Simulation summary

Task: estimate the r²SCAN result for hexagonal tungsten digermanide in P6<sub>2</sub>22, #180.
Answer: theoretical band gap 0.00 eV

Q: What does DFT-LDA give for cubic boron arsenide in F-43m, #216 (under an applied pressure of 3 GPa)?
A: The theoretical band gap is 1.21 eV.
Experiment gives BAs (cubic (zinc blende), F-43m) at ambient pressure a band gap of 1.82 eV (single crystal, 300 K, UV-visible absorption).

Task: estimate the vdW-DF-cx result for tetragonal CaIr<sub>2</sub>SiPb in I4mm, #107 (same cell size and shape as CaIr<sub>2</sub>SiGe).
Answer: theoretical band gap 0.00 eV

Task: estimate the HSE result for Nb9Fe2Ru in C2/m (-1% biaxial strain in the (001) plane).
Answer: theoretical band gap 0.00 eV

Task: estimate the r²SCAN result for Rb3K3TeS2Se3 in R3 (-1.5% uniaxial strain along [1-100]).
Answer: theoretical band gap 1.11 eV

Task: estimate the vdW-DF3-opt1 result for trigonal lithium iodide in P-3m1, #164.
Answer: theoretical band gap 4.01 eV
In experiments on LiI (rock salt, Fm-3m), the band gap is 6.1 eV (mostly low-temperature values).

Q: What does r²SCAN-L give for cubic Ba<sub>2</sub>BiTaO<sub>6</sub> in Fm-3m, #225?
A: The theoretical band gap is 2.83 eV.
In experiments on Ba2BiTaO6 (R-3), the band gap is 3.2 eV (film, 40 nm, optical absorption).

Task: estimate the r²SCAN+D3(BJ) result for tetragonal stannous oxide (under uniaxial strain of -2% in the [110] direction).
Answer: theoretical band gap 0.00 eV
Experiment gives unstrained SnO (P4/nmm) a band gap of 0.7 eV (indirect, approximate).